compound & symmetry & case & method & remark & theoretical E$_{gap}$ [eV] & lab value \\
\hline
rhombohedral AlInZn$_3$O$_6$ & R3m & -3% biaxial strain in the (0001) plane & DFT-PBEsol & - & 1.20 & - \\
tetragonal SnCdO$_2$ & P4mm & on the lattice of MgSnO2 & DFT (LDA) & - & 0.39 & - \\
Mn2CuZn & P4/mmm & - & DFT-PBEsol & - & 0.00 & - \\
trigonal SnPbNSb & P3m1 & on the lattice of PbZrNSb & LAK & - & 0.00 & - \\
cubic In$_4$As$_3$P & P-43m & +2.25% uniaxial strain along [001], other dimensions held & revTPSS & - & 0.00 & - \\
orthorhombic TiZrBa$_2$O$_6$ & Amm2 & - & DFT-HSE06 & - & 4.31 & TiZrBa2O6 (alloy, Pm-3m): band gap = 3.3 eV (diffuse reflectance) \\
monoclinic MoW$_3$Se$_4$Te$_4$ & Cm & +0.8% biaxial strain in the (100) plane & PBE+D3(BJ) & - & 0.57 & - \\
trigonal Cu$_2$Pt & P-3m1 & +1.5% biaxial strain in the (0001) plane & DFT-PBE & - & 0.00 & - \\
CdZn4SSe4 & Imm2 & - & DFT-PBEsol & - & 1.15 & - \\
tetragonal GaInAs$_2$ & P4/mmm & on the lattice of InGaSb2 & LAK & - & 0.00 & Ga0.5In0.5As (alloy, F-43m): band gap = 0.72 eV (polycrystal, 300 K, direct, n = 5e16 to 2.5e18 cm-3, photoconductivity) \\
MnCr2S4 & C2/m & -1.2% uniaxial strain along [010] & revTPSS & - & 0.00 & - \\
monoclinic Sn$_5$Pb$_5$S$_6$Te$_4$ & Cm & +2.4% biaxial strain in the (100) plane & DFT-PBEsol & doubtful: the gap is so narrow that the bands may be crossed or inverted & 0.10 & - \\
orthorhombic RuWP$_2$ & Pmn2$_1$ & +3% shear strain between [100] and [001] & DFT-PBEsol & - & 0.00 & - \\
hexagonal AlInO$_3$ & P6$_3$/mmc & on the lattice of InGaO3 & GW (G₀W₀@PBE) & - & 3.49 & - \\
B2 CdAu & Pm-3m & +2.4% biaxial strain in the (001) plane, other dimensions held & DFT-PBE & - & 0.00 & - \\
Ru & Im-3m & - & LDA (VWN) & - & 0.00 & Ru (phase not stated): band gap = 0 eV (a metal, no gap) \\